Task: estimate the r2SCAN meta-GGA result for In1 Se3 Y4 [R-3m].
Answer: cell volume per atom 25.3 Å³/atom

Task: estimate the r2SCAN+rVV10 result for Al1 Au1 Se2 [I-42d].
Answer: cell volume per atom 23.9 Å³/atom

Task: estimate the r2SCAN+rVV10 result for Ba2CuGeSi2 [Fmmm].
Answer: cell volume per atom 25.4 Å³/atom

Task: estimate the r2SCAN+rVV10 result for Se2 Tl1 Y1 [R-3m].
Answer: cell volume per atom 28.6 Å³/atom

Task: estimate the r2SCAN meta-GGA result for Ag5 Mg2 [C2/c].
Answer: cell volume per atom 17.6 Å³/atom

Q: What does r2SCAN meta-GGA give for skutterudite rhodium triphosphide?
A: The cell volume per atom is 16.2 Å³/atom.

Q: What does r2SCAN meta-GGA give for Mg3 N4 W1 [Pmn21]?
A: The cell volume per atom is 12.8 Å³/atom.

Task: estimate the r2SCAN meta-GGA result for LiHgPO4 [P-421m].
Answer: cell volume per atom 12.2 Å³/atom
Experiment gives it a volume of 12.14 Å³/atom (293 K, diffraction).

Q: What does r2SCAN+rVV10 give for Al2TeSe [R3m]?
A: The cell volume per atom is 28.1 Å³/atom.

Q: What does r2SCAN+rVV10 give for YAlCO [P63mc]?
A: The cell volume per atom is 13.3 Å³/atom.

Task: estimate the r2SCAN+rVV10 result for Cs2 Pd2 Sn1 [R-3m].
Answer: cell volume per atom 41.8 Å³/atom

Task: estimate the r2SCAN meta-GGA result for Ba1 Mg2 O3 [Cmc21].
Answer: cell volume per atom 15.1 Å³/atom

Q: What does r2SCAN meta-GGA give for Sm2MnRhO6 [P21/c]?
A: The cell volume per atom is 11.7 Å³/atom.

Q: What does r2SCAN+rVV10 give for Na3BiO(OH)4·2H2O [P-1]?
A: The cell volume per atom is 9.5 Å³/atom.
When it is measured, the volume is 10.13 Å³/atom (diffraction).

Q: What does r2SCAN meta-GGA give for Pd4Ag3 [Immm]?
A: The cell volume per atom is 15.8 Å³/atom.

Q: What does r2SCAN+U give for ZnCoFe4O8 [F-43m]?
A: The cell volume per atom is 10.8 Å³/atom.